Simulation summary

compound & symmetry & case & functional & remark & result & experiment \\
\hline
In3BiSe & P21/m & (100) surface, 19.5 Å film & r2SCAN & doubtful: it includes the strain energy of another functional's geometry & E$_{surf}$ 0.45 J/m^2 & - \\
orthorhombic Hf$_{3}$Co$_{4}$Ge$_{2}$Si$_{2}$ & Immm & neutral germanium monovacancy, 33 atoms per supercell, pure elements as reference & AM05 & doubtful: it includes the strain energy of another functional's geometry & ΔE$_{f}$ 3.21 eV & - \\
cubic Ag$_{3}$ZnIn$_{8}$ & Pm-3m & (111)-oriented surface, 11.3 Å thick layer & WC & doubtful: it includes the strain energy of another functional's geometry & E$_{surf}$ 0.62 J/m^2 & - \\
triclinic YAsS$_{4}$ & P-1 & 2D form, 2L & PET-OMAD-S+D3(BJ) (machine-learned potential) & - & cleaving energy 0.48 J/m^2 & - \\
Ta$_{2}$Fe$_{3}$Co & - & film with its surfaces parallel to the (10-10) planes, about 12 Å thick, orientation given in the ordered crystal's axes, with manganese in place of the outermost iron & HSE03 & doubtful & electron work function 4.28 eV & - \\
monoclinic HfZr$_{2}$TiS$_{8}$ & P2 & 2D form, 1L nanosheet & TPSS & - & ionization potential (IP) 6.34 eV & - \\
CaPdZnGa & R3m & - & PBEsol & - & ΔH$_{f}$ -0.53 eV/atom & - \\
tetragonal Cs$_{2}$PdH$_{4}$ & I4/mmm & - & HSE06 & - & Hill-averaged shear modulus G$_{H}$ 5.00 GPa; VRH Young's modulus 13.12 GPa; C$_{11}$ 16.37 GPa; C$_{12}$ 8.54 GPa; C$_{13}$ 8.07 GPa; C$_{33}$ 23.52 GPa & - \\
TlSe-type InTe & - & niobium incorporated on the indium sublattice (10-fold site), 1-in-16 replacement & r2SCAN+SOC & doubtful: the cell's symmetry or starting geometry may have kept it from a lower structure & substitutional energy 3.26 eV & - \\
rhombohedral PtPd$_{4}$Se$_{8}$ & R-3m & neutral palladium monovacancy (site 2 of 2), simulation box of 52 atoms & r2SCAN & - & density of electronic states g(E) within roughly 0.4 eV on either side of the Fermi level 0.403 states/eV per atom & - \\
BaPt4In & F-43m & neutral In vacancy, 24-atom cell & rMS-RPBEl & - & density of electronic states g(E) within roughly 0.4 eV on either side of the Fermi level 0.438 states/eV per atom & - \\
monoclinic TiSnS$_{4}$ & P2$_{1}$/c & (001)-oriented surface, 12.2 Å thick layer & r2SCAN+SOC & - & calculated smallest direct gap 0.488 eV & - \\
monoclinic SnGe$_{5}$Se$_{3}$Te$_{3}$ & Cm & neutral tin self-interstitial, 36 atoms per supercell, pure elements as reference & HSE06 & doubtful: it includes the strain energy of another functional's geometry & ΔE$_{f}$ 2.02 eV & - \\
tetragonal Sc$_{2}$Ti$_{2}$Sn$_{2}$O & I4/mmm & fluorine incorporated on the oxygen sublattice, 1-in-5 replacement & HISS & doubtful: the cells may differ in a second way, such as a distortion that only some of them made, so their differences needn't come from the stated change & density of electronic states g(E) within roughly 0.4 eV on either side of the Fermi level 0.551 states/eV per atom & - \\
orthorhombic BaPtZn$_{4}$ & Pmma & neutral barium monovacancy, 24 atoms per supercell, pure elements as reference & PET-MAD-S 1.6 (machine-learned potential) & - & ΔE$_{f}$ 2.77 eV & - \\
rhombohedral Ca$_{3}$V$_{2}$O$_{8}$ & R-3m & - & PBEsol & - & volume per atom 12.6 Å3/atom & - \\
monoclinic InGa$_{3}$Al$_{4}$N$_{2}$P$_{6}$ & Cm & - & PBEsol & - & ΔE$_{mix}$ vs. P3m1 In$_{2}$Al$_{2}$NP$_{3}$ and P3m1 Ga$_{2}$Al$_{2}$NP$_{3}$ 41.26 meV atom⁻¹ & - \\
trigonal Ti$_{3}$GaCN & P-3m1 & - & r2SCAN & - & density of electronic states g(E) within roughly 0.4 eV on either side of the Fermi level 0.392 states/eV per atom & - \\
tetragonal BaSrTe$_{2}$ & P4/mmm & (110)-oriented surface, 17.0 Å thick layer & LDA & - & conduction band minimum below the vacuum level 2.97 eV & - \\
TaNb3VN5 & P3m1 & neutral Nb vacancy (site 1 of 3), 40-atom cell & r2SCAN & - & density of electronic states g(E) within roughly 0.4 eV on either side of the Fermi level 0.217 states/eV per atom & - \\
NbNO & I41md & - & OFR2 & - & volume per atom 13.1 Å3/atom & NbNO (P21/c): volume = 10.65 Å³/atom (diffraction) \\
tetragonal MgZr$_{4}$Zn & P4/mmm & - & PBEsol & - & density of electronic states g(E) within roughly 0.4 eV on either side of the Fermi level 0.972 states/eV per atom & - \\
Ca3IrAl3Si2 & P-62m & (10-10) surface, 17.8 Å film & HISS+SOC & - & density of electronic states g(E) within roughly 0.2 eV on either side of the Fermi level 0.433 states/eV per atom & - \\
monoclinic WAs$_{2}$ & C2/m & niobium incorporated on the tungsten sublattice, 1-in-12 replacement & PBEsol & - & density of electronic states g(E) within roughly 0.4 eV on either side of the Fermi level 0.408 states/eV per atom & - \\
triclinic AlGa$_{3}$P$_{2}$As$_{2}$ & P-1 & - & r2SCAN+D4 & - & CBM effective mass 0.24 mₑ & - \\
AlB2-type NbB2 & P6/mmm & Al substituting for B, 6.25% Al & r2SCAN & - & lattice constant a 3.168 Å; unit cell dimension c 3.335 Å; mean dopant–neighbour distance over the 3 closest atoms 1.996 Å; atomic volume change ΔΩ/Ω$_{0}$ 4.697 % & - \\
Ni5SiSe2 & I4/mmm & sheet, 1 layer & HSE06+D3(BJ) & - & density of electronic states g(E) within roughly 0.2 eV on either side of the Fermi level 0.405 states/eV per atom & - \\
orthorhombic PdAu$_{2}$Al$_{6}$ & Immm & (001)-oriented surface, 6.3 Å thick layer & r2SCAN & - & mean NN distance 2.533 Å; slab thickness between the outermost nuclei 4.072 Å; minimum nearest-neighbour distance 2.511 Å & - \\
Sr2Rh3CuGa4 & P-4m2 & neutral Rh-on-Ga antisite (site 3 of 3), 30-atom cell, from the pure elements & r2SCAN & - & ΔE$_{f}$ 1.39 eV & - \\
trigonal NbWSi$_{2}$C$_{4}$ & P3m1 & (11-20)-oriented surface, 7.8 Å thick layer & PBEsol & - & E$_{surf}$ 2.07 J/m^2 & - \\
orthorhombic Rb$_{2}$CuVS$_{4}$ & Fddd & - & HSE06 & - & volume per atom 27.6 Å3/atom & volume = 26.55 Å³/atom (293 K, diffraction) \\
tetragonal Mg$_{6}$GaAl & P4/mmm & germanium incorporated on the aluminum sublattice, 1-in-4 replacement & r2SCAN+SOC & - & density of electronic states g(E) within roughly 0.4 eV on either side of the Fermi level 0.378 states/eV per atom & - \\